Computed values

compound, symmetry, case, method, result, expt.
Ca2NiAu3Ga4, P-4m2, -, r²SCAN, lattice constant a 4.215 Å; lattice constant c 10.84 Å; density 8.700 g/cm³; mean distance to the nearest neighbour 2.673 Å; shortest distance from Ga to its first shell of neighbours 2.491 Å; longest distance from Ga to its first shell of neighbours 2.618 Å, -
O9 Sr3 Ta2 Ti1, P3̄m1, -, r²SCAN, lattice constant a 5.649 Å; lattice constant c 6.925 Å; density 7.085 g/cm³; mean distance to the nearest neighbour 2.152 Å; shortest distance from Ti to its first shell of neighbours 1.996 Å; longest distance from Ti to its first shell of neighbours 1.996 Å, -
Pt4Ag3Sn, I4/mmm, -, r²SCAN, lattice constant a 4.140 Å; lattice constant c 15.41 Å; density 15.38 g/cm³; mean distance to the nearest neighbour 2.811 Å; shortest distance from Ag to its first shell of neighbours 2.798 Å; longest distance from Ag to its first shell of neighbours 2.927 Å, -
potassium hexachlorocadmate, R3̄c, "(0001) biaxial strain, ε = -1.5%", HSE06, lattice constant a 12.06 Å; lattice constant c 15.18 Å; density 2.510 g/cm³; mean distance to the nearest neighbour 2.847 Å; shortest distance from Cd to its first shell of neighbours 2.650 Å; longest distance from Cd to its first shell of neighbours 2.650 Å, "unstrained K4CdCl6 (K4CdCl6 type, R-3c): a = 12.105, c = 14.909 Å; unstrained K4CdCl6 (R-3c): density 2.655 g/cm³ (single crystal, 293 K, flotation)"
InGaBi2, C2/m, +1.6% biaxial strain in the (001) plane, r²SCAN, lattice constant a 7.072 Å; lattice constant b 5.516 Å; lattice constant c 11.89 Å; density 8.633 g/cm³; mean distance to the nearest neighbour 2.901 Å; shortest distance from In to its first shell of neighbours 2.856 Å, -
Cu1 O6 Sr1 Te1, P3̄1c, "(0001) biaxial strain, ε = +0.8%", r²SCAN, lattice constant a 5.142 Å; lattice constant c 10.75 Å; density 5.056 g/cm³; mean distance to the nearest neighbour 1.995 Å; shortest distance from Te to its first shell of neighbours 1.924 Å; longest distance from Te to its first shell of neighbours 1.924 Å, -
NiCuSn, I4mm, at 8 GPa, PBEsol, lattice constant a 3.199 Å; lattice constant c 7.900 Å; density 9.898 g/cm³; mean distance to the nearest neighbour 2.558 Å; mean distance from the Ni site to its 10 nearest neighbours 2.613 Å, -
Mo1 Ni1 Ti2, Fm3̄m, -, r²SCAN, lattice constant a 6.131 Å; density 7.216 g/cm³; mean distance to the nearest neighbour 2.655 Å, -
La8Pt2Se2TeS3, C2/m, -, r²SCAN, lattice constant a 14.99 Å; lattice constant b 8.471 Å; lattice constant c 8.639 Å; density 6.940 g/cm³; mean distance to the nearest neighbour 2.968 Å; β of the conventional cell 124.8 °, -
La2Fe17, R-3m, -, PBEsol, lattice constant a 8.356 Å; lattice constant c 12.17 Å; density 8.305 g/cm³; mean distance to the nearest neighbour 2.443 Å; shortest distance from Fe to its first shell of neighbours 2.305 Å; longest distance from Fe to its first shell of neighbours 2.651 Å, -
silicon dioxide, P2₁/c, -, PBEsol, lattice constant a 13.97 Å; lattice constant b 5.034 Å; lattice constant c 17.45 Å; density 2.028 g/cm³; mean distance to the nearest neighbour 1.614 Å; β of the conventional cell 105.7 °, "SiO2 (amorphous, fused quartz): density 2.2 g/cm³ (298 K)"
Au2 Pb1 Sn3 Sr3, P1, "Cm-ordered, unlike-pair fraction 67%", PBEsol, lattice constant a 4.874 Å; lattice constant b 6.244 Å; lattice constant c 9.403 Å; density 7.953 g/cm³; mean distance to the nearest neighbour 2.940 Å, -
Al1 K1 O8 Se2, P3̄m1, at 8 GPa, r²SCAN, lattice constant a 5.162 Å; lattice constant c 6.573 Å; density 3.854 g/cm³; mean distance to the nearest neighbour 1.723 Å; mean distance from the K site to its 12 nearest neighbours 2.792 Å, -
ordered TiMnCoGa₀.₅Al₀.₅, P4̄m2, -, PBEsol, lattice constant a 4.089 Å; lattice constant c 5.786 Å; density 7.213 g/cm³; mean distance to the nearest neighbour 2.500 Å, -
Fe2 O10 Ti1 Y4, I4/mmm, -, PBE+U, lattice constant a 3.889 Å; lattice constant c 27.33 Å, -
ordered Ge₂.₅Si₂.₅C₂, R3m, at 4 GPa, r²SCAN, lattice constant a 3.375 Å; lattice constant c 62.45 Å; density 4.460 g/cm³; mean distance to the nearest neighbour 2.021 Å; shortest distance from Ge to its first shell of neighbours 1.963 Å; longest distance from Ge to its first shell of neighbours 2.350 Å, -
Cr4 V3, R3̄, uniaxial strain ε = -0.5% along [0001], r²SCAN, lattice constant a 10.81 Å; lattice constant c 4.970 Å; density 7.151 g/cm³; mean distance to the nearest neighbour 2.480 Å; shortest distance from Cr to its first shell of neighbours 2.478 Å; longest distance from Cr to its first shell of neighbours 2.525 Å, -
Ba2 Fe1 O6 Sr1, Fm3̄m, -, r²SCAN, lattice constant a 8.427 Å; density 5.707 g/cm³; mean distance to the nearest neighbour 2.125 Å, -
InGaMgO4, R3m, -, r²SCAN, lattice constant a 3.337 Å; lattice constant c 25.28 Å; density 5.577 g/cm³; mean distance to the nearest neighbour 1.983 Å, -
N2 O2 S3, C2/c, -, rev-vdW-DF2, lattice constant a 16.22 Å; lattice constant b 4.465 Å; lattice constant c 6.569 Å; density 2.203 g/cm³; mean distance to the nearest neighbour 1.524 Å; β of the conventional cell 98.31 °, "a = 16.329, b = 4.518 Å (X-ray structure determination, on the paper's own axes)"
Hf1 O8 Ti2 V1, C222, -, r²SCAN, lattice constant a 5.425 Å; lattice constant b 9.700 Å; lattice constant c 5.428 Å; density 5.270 g/cm³; mean distance to the nearest neighbour 1.947 Å, -
C2 Mg1 N2 Se2, P2₁/c, at 3 GPa, HSE06+D3, lattice constant a 5.376 Å; lattice constant b 3.680 Å; lattice constant c 12.12 Å; density 3.246 g/cm³; mean distance to the nearest neighbour 1.470 Å; shortest distance from C to its first shell of neighbours 1.162 Å, -
Re1 Se1 Te1, P6₃mc, -, r2SCAN+D3(BJ), lattice constant a 3.543 Å; lattice constant c 12.89 Å; density 9.310 g/cm³; mean distance to the nearest neighbour 2.572 Å, -
Ge2 Ni1 Ru1 Sm1, I4̄m2, at 1.5 GPa, PBEsol, lattice constant a 4.004 Å; lattice constant c 10.48 Å; density 9.000 g/cm³; mean distance to the nearest neighbour 2.535 Å; shortest distance from Sm to its first shell of neighbours 3.124 Å; longest distance from Sm to its first shell of neighbours 3.297 Å, -
Ag1 Bi2 Te4 Zr1, P2/m, at 2 GPa, PBEsol, lattice constant a 8.145 Å; lattice constant b 3.714 Å; lattice constant c 7.374 Å; density 8.544 g/cm³; mean distance to the nearest neighbour 2.913 Å; mean distance from the Zr site to its 6 nearest neighbours 2.898 Å, -
Al3 Ni2 Ru4 Si1 Ti2, I4mm, "(001) biaxial strain, ε = -2%", r²SCAN, lattice constant a 4.184 Å; lattice constant c 17.51 Å; density 7.869 g/cm³; mean distance to the nearest neighbour 2.515 Å; shortest distance from Al to its first shell of neighbours 2.500 Å; longest distance from Al to its first shell of neighbours 3.043 Å, -
Al2 Ge1 S1, I4̄2d, at 6 GPa, HSE06, lattice constant a 5.424 Å; lattice constant c 11.05 Å; density 3.242 g/cm³; mean distance to the nearest neighbour 2.359 Å; shortest distance from S to its first shell of neighbours 2.355 Å; longest distance from S to its first shell of neighbours 2.355 Å, -
ordered Cs₀.₅Rb₀.₅HCl₂, I422, -, HSE06, lattice constant a 7.305 Å; lattice constant c 8.800 Å; density 2.561 g/cm³; mean distance to the nearest neighbour 2.050 Å; shortest distance from Cl to its first shell of neighbours 1.551 Å; longest distance from Cl to its first shell of neighbours 1.551 Å, -
ordered AgInTe₁.₅Se₀.₅, Pc, -, HSE06, lattice constant a 7.386 Å; lattice constant b 7.811 Å; lattice constant c 11.64 Å; density 5.764 g/cm³; mean distance to the nearest neighbour 2.703 Å; β of the conventional cell 128.9 °, -
SrHfP2O8, P-3m1, -, HSE06, lattice constant a 5.215 Å; lattice constant c 7.130 Å; density 4.509 g/cm³; mean distance to the nearest neighbour 1.667 Å, -
Ni3HgAlGa, Pmmm, -, r²SCAN, lattice constant a 2.935 Å; lattice constant b 5.752 Å; lattice constant c 9.226 Å; density 10.09 g/cm³; mean distance to the nearest neighbour 2.502 Å; shortest distance from Ga to its first shell of neighbours 2.431 Å, -
ordered Mg₀.₅Cd₀.₅Te, Amm2, uniaxial strain ε = +3% along [010], HSE06, lattice constant a 4.653 Å; lattice constant b 9.602 Å; lattice constant c 12.78 Å; density 4.559 g/cm³; mean distance to the nearest neighbour 2.819 Å; shortest distance from Te to its first shell of neighbours 2.801 Å, -